{"formula": "AlAs₃GaIn", "sg": "P3m1, trigonal", "xc": "MACE-MPA-0 (machine-learned potential)", "remark": "without LO-TO splitting", "highest optical phonon frequency at Γ [cm⁻¹]": 334}
{"formula": "AlAs₄GaIn₂", "sg": "P-4m2, tetragonal", "case": "on the lattice of In2GaAlSb4", "xc": "SevenNet-l3i5 (machine-learned potential)", "remark": "without LO-TO splitting", "highest optical phonon frequency at Γ [cm⁻¹]": 266}
{"formula": "SnCdSSe", "sg": "R3m", "case": "on the lattice of SnGeSSe", "xc": "DFT (LDA)", "remark": "without LO-TO splitting", "highest optical phonon frequency at Γ [cm⁻¹]": 195}
{"formula": "beta-molybdenum digermanide", "case": "-0.5% biaxial strain in the (001) plane", "xc": "PET-OMat-S (machine-learned potential)", "remark": "without LO-TO splitting", "highest optical phonon frequency at Γ [cm⁻¹]": 242}
{"formula": "KTaO3", "sg": "Pm-3m", "case": "+0.8% biaxial strain in the (111) plane", "xc": "DFT-PBE", "remark": "without LO-TO splitting", "highest optical phonon frequency at Γ [cm⁻¹]": 499, "measured": "unstrained KTaO3 (Pm-3m): highest zone-centre phonon = 543 cm⁻¹ (powder, 300 K, infrared reflectivity)"}
{"formula": "HfS₃ (hafnium trisulfide)", "sg": "P2₁/m, monoclinic", "case": "+3% biaxial strain in the (001) plane", "xc": "PBE+D3(BJ)", "remark": "without LO-TO splitting", "highest optical phonon frequency at Γ [cm⁻¹]": 515, "measured": "unstrained HfS3 (P21/m): highest zone-centre phonon = 524 cm⁻¹ (298 K, Ag mode, Raman)"}
{"formula": "WS₂ (tungsten disulphide)", "case": "freestanding sheet, +3% biaxial strain in its plane", "xc": "GFN1-xTB (tight binding)", "remark": "without LO-TO splitting", "highest optical phonon frequency at Γ [cm⁻¹]": 429}
{"formula": "YTaO₄ (yttrium tantalate)", "sg": "C2/m, monoclinic", "xc": "MACE-MPA-0 (machine-learned potential)", "remark": "without LO-TO splitting", "highest optical phonon frequency at Γ [cm⁻¹]": 812, "measured": "YTaO4 (M fergusonite (monoclinic)): highest zone-centre phonon = 825 cm⁻¹ (Raman-active modes only, Raman spectroscopy)"}
{"formula": "BaTe₃ (barium tritelluride)", "sg": "P-42₁m, tetragonal", "xc": "DFT-PBEsol", "remark": "without LO-TO splitting", "highest optical phonon frequency at Γ [cm⁻¹]": 145}
{"formula": "rock salt lithium chloride", "sg": "Fm-3m, cubic", "case": "+2% uniaxial strain along [111]", "xc": "BLYP", "remark": "without LO-TO splitting", "highest optical phonon frequency at Γ [cm⁻¹]": 108, "measured": "LiCl (Fm-3m): highest zone-centre phonon = 201 cm⁻¹ (film, far-infrared transmission)"}
{"formula": "Ga4TeSeS2", "sg": "P3m1", "case": "+2% uniaxial strain along [1-100], other dimensions held", "xc": "PET-OMAD-S+D3(BJ) (machine-learned potential)", "remark": "without LO-TO splitting", "highest optical phonon frequency at Γ [cm⁻¹]": 329}
{"formula": "SSeSn", "case": "freestanding sheet", "xc": "DFT-PBEsol", "remark": "without LO-TO splitting", "highest optical phonon frequency at Γ [cm⁻¹]": 340}
{"formula": "GePt₆Si₂", "sg": "P-6, hexagonal", "xc": "PET-OMat-S (machine-learned potential)", "remark": "without LO-TO splitting", "highest optical phonon frequency at Γ [cm⁻¹]": 353}
{"formula": "YAlGa2N4", "sg": "Pm", "xc": "PET-OMat-S+D3(BJ) (machine-learned potential)", "remark": "without LO-TO splitting", "highest optical phonon frequency at Γ [cm⁻¹]": 717}
{"formula": "MgO₂Zn", "sg": "P-4m2, tetragonal", "case": "+2.4% biaxial strain in the (100) plane, other dimensions held", "xc": "PET-MAD-S 1.6+D3(BJ) (machine-learned potential)", "remark": "without LO-TO splitting", "highest optical phonon frequency at Γ [cm⁻¹]": 520}
{"formula": "CsICl₂ (caesium dichloroiodide)", "sg": "R-3m, rhombohedral", "xc": "DFT-PBE", "remark": "without LO-TO splitting", "highest optical phonon frequency at Γ [cm⁻¹]": 251}